Computed values

Within HSE06, Cs3KNiO4 in Cm is found to have a largest local spin magnetic moment μ$_{spin}$ of 1.014 Bohr magnetons and a mixing energy relative to Cs$_4$NiO$_4$ and K$_4$NiO$_4$ in the C2/m structure of 6.178 meV/atom.
Within r²SCAN+rVV10, the (100) facet of tetragonal Sr$_2$CoOsO$_6$ (strontium cobalt osmium oxide) in No. 87 (5.5 Å film) is found to have a largest local spin magnetic moment μ$_{spin}$ of 2.659 Bohr magnetons.
Within PBEsol+SOC, hexagonal CeAgGe (cerium silver germanide) in No. 186 is found to have a largest local spin magnetic moment μ$_{spin}$ of 0.757 Bohr magnetons and a maximum absolute site-resolved orbital moment m$_{orb}$ of 0.619 Bohr magnetons. As measured, it has an ordered moment of 1.6 μB (for Ce, neutron powder diffraction).
trigonal Mo$_3$Se$_4$Te$_4$V in No. 156 was studied in LDA (remark: doubtful: the moment doesn't fit the electron count, so bands are partly filled on this k-mesh), where its largest local spin magnetic moment μ$_{spin}$ equals 0.739 Bohr magnetons.
Ce2Br5 in P21/m was studied in MS1, where its largest local spin magnetic moment μ$_{spin}$ equals 1.206 Bohr magnetons.
The (100) facet of triclinic Li$_2$TlMnBr$_6$ (lithium thallium manganese bromide) in No. 2 (15.6 Å film) was studied in HSEsol, where its largest local spin magnetic moment μ$_{spin}$ equals 4.059 Bohr magnetons.
Within r²SCAN0, a hafnium-for-lanthanum substitution (7-fold site) in monoclinic La$_2$O$_5$Si (1 in 8) (remark: doubtful: the result may have an error that comes from the set-up or the analysis) is found to have a largest local spin magnetic moment μ$_{spin}$ of 0.145 Bohr magnetons.
A chlorine-for-oxygen substitution in rhombohedral F$_3$K$_3$O$_3$W in No. 146 (1 in 9) was studied in PBEsol (remark: doubtful: the result may have an error that comes from the set-up or the analysis), where its largest local spin magnetic moment μ$_{spin}$ equals 0.404 Bohr magnetons.
Sc6ReO12 in R-3 was studied in r2SCAN, where its largest local spin magnetic moment μ$_{spin}$ equals 0.536 Bohr magnetons.
Within r²SCAN+SOC, monoclinic Br$_6$GeMn$_2$ in No. 12 is found to have a largest local spin magnetic moment μ$_{spin}$ of 4.513 Bohr magnetons and a maximum absolute site-resolved orbital moment m$_{orb}$ of 0.006 Bohr magnetons.
Within PBEsol, the (010) surface of LaCrS3 in Pnma (5.7 Å film) is found to have a largest local spin magnetic moment μ$_{spin}$ of 2.573 Bohr magnetons.
Within HSE06, tetragonal KPrTe$_4$ (potassium praseodymium telluride) in No. 125 is found to have a largest local spin magnetic moment μ$_{spin}$ of 2.023 Bohr magnetons.
Within PBEsol, Li2FeSiO4 in Pmn21 is found to have a largest local spin magnetic moment μ$_{spin}$ of 3.278 Bohr magnetons.
Within mBEEF, orthorhombic MoBr$_3$ (molybdenum bromide) in No. 59 is found to have a largest local spin magnetic moment μ$_{spin}$ of 2.171 Bohr magnetons.
rhombohedral Al$_{15}$As$_{16}$Cd$_4$GeS$_4$ in No. 160 was studied in LDA (remark: doubtful: the moment doesn't fit the electron count, so bands are partly filled on this k-mesh), where its largest local spin magnetic moment μ$_{spin}$ equals 0.129 Bohr magnetons.
tetragonal intermetallic ZrHf$_2$Ta$_2$Co in No. 119 was studied in HSE06 (remark: doubtful), where its largest local spin magnetic moment μ$_{spin}$ equals 1.700 Bohr magnetons.
orthorhombic Li$_5$CrCl$_8$ (lithium chromium chloride) in No. 65 was studied in mBJ, where its largest local spin magnetic moment μ$_{spin}$ equals 2.759 Bohr magnetons.
Ba2SrFeO6 in I4/m was studied in HSE06, where its largest local spin magnetic moment μ$_{spin}$ equals 2.686 Bohr magnetons.
Within SOGGA, the (100) facet of tetragonal NpOSe in No. 129 (3.8 Å film) is found to have a largest local spin magnetic moment μ$_{spin}$ of 3.205 Bohr magnetons.
cubic K$_2$MnI$_6$ (potassium manganese iodide) in No. 225 was studied in PBEsol, where its largest local spin magnetic moment μ$_{spin}$ equals 3.215 Bohr magnetons.
Within HSEsol, Cr substituting for Nb in 2H-NbSe2 in P63/mmc (1 in 8) is found to have a largest local spin magnetic moment μ$_{spin}$ of 3.034 Bohr magnetons.
R-phase BiFeO$_3$ was studied in r2SCAN, where its largest local spin magnetic moment μ$_{spin}$ equals 3.881 Bohr magnetons. Experiment gives BiFeO3 (R3c) an ordered moment of 3.7 μB (perovskite, for Fe, neutron diffraction).
Within r2SCAN, a (110) film of InMnI3 (about 8 Å thick (on the ordered crystal's own axes), with Br for the outermost I) is found to have a largest local spin magnetic moment μ$_{spin}$ of 4.400 Bohr magnetons.
Within HSEsol, rhombohedral Cr$_2$Se$_3$ in No. 148 is found to have a largest local spin magnetic moment μ$_{spin}$ of 3.287 Bohr magnetons. Experiment gives it an ordered moment of 2.6 μB (for Cr, 6.5 K, quoted from the magnetic structure study of Adachi et al.).